Computed values

1. ZrNiSn half-Heusler: DFT (PBE) cell volume per atom 19.4 Å³ per atom; vs expt.: volume = 18.91 Å³/atom (diffraction)
2. CsCl-type YCu, (110)-oriented surface, film thickness 14.5 Å: DFT (PBE) electronic density of states near the Fermi level (within about 0.2 eV) 0.765 states/eV per atom
3. NbN [Fm-3m, No. 225]: MACE-MPA-0 (machine-learned potential) highest phonon frequency at q = 0 for the cell used in the calculation 376.1 cm-1
4. Ge3Si [C2/m, No. 12], In_Si, +1% (11-20) epitaxial strain, dopant fraction 1/8: DFT (LDA) ΔE_sub 0.52 eV